Within PBE, wurtzite gallium arsenide is found to have a volume of 23.7 Å³/atom. As measured, GaAs (F-43m) has a volume of 22.59 Å³/atom (diffraction). Within LDA, Ge3C [P63mc] is found to have a volume of 16.6 Å³/atom. brownmillerite Sr2In2O5 [Ima2] was studied in PBEsol, where its volume equals 15.5 Å³/atom. Measurements on Sr2In2O5 (Ima2) find a volume of 15.46 Å³/atom (diffraction). WMo₃O₁₂ [Pm, monoclinic] (+1.2% biaxial strain in the (001) plane) was studied in rVV10, where its volume equals 13.0 Å³/atom. Within LDA, SiGe₅N₈ [Pm, monoclinic] (+1% biaxial strain in the (001) plane) is found to have a volume of 12.1 Å³/atom. Within PBE, Hf₂PbSi [Pmn2₁, orthorhombic] is found to have a volume of 21.1 Å³/atom. RbLiTe2 [P63/mmc] (at 1.5 GPa) was studied in SevenNet-0 (machine-learned potential) (remark: doubtful: it relaxed to a cell whose proportions differ from the given one's by over 8%), where its volume equals 34.8 Å³/atom. NiCuAl4 [P4/mmm] was studied in PBE, where its volume equals 15.8 Å³/atom. Within MS2, beta-silicon nitride [P6₃/m, hexagonal] (started as P63/m) is found to have a volume of 10.4 Å³/atom. Experimentally, it has a volume of 10.40 Å³/atom (295 K, diffraction). AgCuGa2Se4 [I-4] (-2% biaxial strain in the (001) plane) was studied in SevenNet-l3i5 (machine-learned potential), where its volume equals 23.9 Å³/atom. lanthanum copper oxyselenide (LaCuOSe) [P4/nmm, tetragonal] (+2% uniaxial strain along [100]) was studied in MACE-MPA-0+D3(BJ) (machine-learned potential), where its volume equals 17.7 Å³/atom. In experiments on unstrained LaCuOSe (P4/nmm), the volume is 18.19 Å³/atom (diffraction). Within PET-MAD-S 1.6 (machine-learned potential), InAlSb2 [P-4m2] (-1% uniaxial strain along [100]) is found to have a volume of 32.0 Å³/atom. B8 magnesium telluride (at 3 GPa) was studied in MACE-MPA-0 (machine-learned potential), where its volume equals 25.2 Å³/atom. Experiment gives MgTe (P63mc) at ambient pressure a volume of 33.00 Å³/atom (diffraction). Within PET-OMat-S (machine-learned potential), NiCu₄ [R-3m, rhombohedral] (+2.4% uniaxial strain along [0001]) is found to have a volume of 11.7 Å³/atom. BAl₂N₂As [I-4m2, tetragonal] was studied in PET-OMAD-S (machine-learned potential), where its volume equals 11.7 Å³/atom. K2TeO3 [P-3] (-4.5% biaxial strain in the (0001) plane) was studied in PBEsol, where its volume equals 18.7 Å³/atom. Measurements on unstrained K2TeO3 (P-3) find a volume of 20.11 Å³/atom (diffraction). MgPbF6 [P4/mmm] (at 4.5 GPa) was studied in r²SCAN, where its volume equals 16.6 Å³/atom. When MgPbF6 (R-3) at ambient pressure is measured, the volume is 13.88 Å³/atom (diffraction). Ba₂TiNbO₆ [P4/mmm, tetragonal] (at 2.5 GPa) was studied in MACE-MPA-0 (machine-learned potential), where its volume equals 13.6 Å³/atom. Mn3Fe5 [Im-3m] was studied in PET-OMat-S (machine-learned potential), where its volume equals 11.2 Å³/atom. Pt3Pd5Ge8 [Pm] (+0.5% biaxial strain in the (100) plane) was studied in MACE-MPA-0 (machine-learned potential), where its volume equals 16.7 Å³/atom. Within PBE+D3(BJ), CuAu-ordered Ga2AsP [P-4m2] is found to have a volume of 21.9 Å³/atom. Within rigid-ion Morse (force field), Mg₃Zn₂O₅ [I4/mmm, tetragonal] (at 10 GPa) is found to have a volume of 8.9 Å³/atom. Within PBEsol, Mg4HfTiO8 [P2221] (+0.8% biaxial strain in the (001) plane) is found to have a volume of 11.2 Å³/atom. Zr₂Ag [I4/mmm, tetragonal] (+1% uniaxial strain along [100]) was studied in PBE, where its volume equals 21.6 Å³/atom. As measured, unstrained Zr2Ag (I4/mmm) has a volume of 21.08 Å³/atom (diffraction).